{"formula": "δ-TiH2", "sg": "Fm-3m", "case": "at 4 GPa", "xc": "PBE", "V/N [Å³ per atom]": 7.0, "observed": "TiH2 (Fm-3m) at ambient pressure: volume 7.42 Å³/atom (diffraction)"}
{"formula": "rock-salt YS", "sg": "Fm-3m", "xc": "PBEsol", "V/N [Å³ per atom]": 20.3, "observed": "volume 20.65 Å³/atom (diffraction)"}